DFT results

As measured, MgZnO2 (alloy, P63mc) has a band gap of 4.5 eV (film). According to G0W0 from r2SCAN, tetragonal MgZnO$_2$ (space group I4$_1$/amd, #141) (gap: G0W0, wavelength: 589, thickness: 500) has a calculated target G0W0 bandgap for the scissors-shifted spectrum of 4.45 eV.
According to G0W0 from r2SCAN, hexagonal Rb$_2$Si$_4$O$_9$ (space group P6$_3$/m, #176) (gap: G0W0, wavelength: 193, thickness: 500) has a calculated target G0W0 bandgap for the scissors-shifted spectrum of 8.27 eV.
At the G0W0 from r2SCAN level, rhombohedral MgZnAl$_4$O$_8$ (space group R$\bar{3}$m, #166) (gap: G0W0, wavelength: 193, thickness: 500) shows a calculated target G0W0 bandgap for the scissors-shifted spectrum of 7.62 eV.